Simulation summary

WC gives thortveitite-type Mg2As2O7 a calculated minimum direct energy gap of 3.482 eV.
N12 predicts that C16H10HgN4O2 in P-1, no. 2 has a calculated minimum direct energy gap of 2.082 eV.
MS0 predicts that beta-acetonitrile (C2H3N) in Cmc21 has a calculated minimum direct energy gap of 7.423 eV.
HSE06 predicts that BiInCsH in P3m1, no. 156 (-2% biaxial strain in the (0001) plane) (remark: doubtful) has a calculated minimum direct energy gap of 0.627 eV.
HSE06 predicts that Al5Ga2P7 in R3m, no. 160 (+2% uniaxial strain along [11-20], other dimensions held) has a calculated minimum direct energy gap of 2.775 eV, a strain energy of 3.931 meV atom⁻¹ and a uniaxial stress (+ tensile, − compressive) of 3.357 GPa.
HSE06 predicts that tetragonal VLaO4 (+2% uniaxial strain along [100]) has a calculated minimum direct energy gap of 4.591 eV.
evGW0@PBEsol predicts that Xe in P6_3/mmc, no. 194 has a calculated minimum direct energy gap of 9.889 eV. Experimentally, Xe (Fm-3m) has a band gap of 9.3 eV (exciton series limit in absorption and reflection).
optB88-vdW gives V2LuLaO8 in I-4m2, no. 119 (-1.6% biaxial strain in the (100) plane) a calculated minimum direct energy gap of 3.000 eV.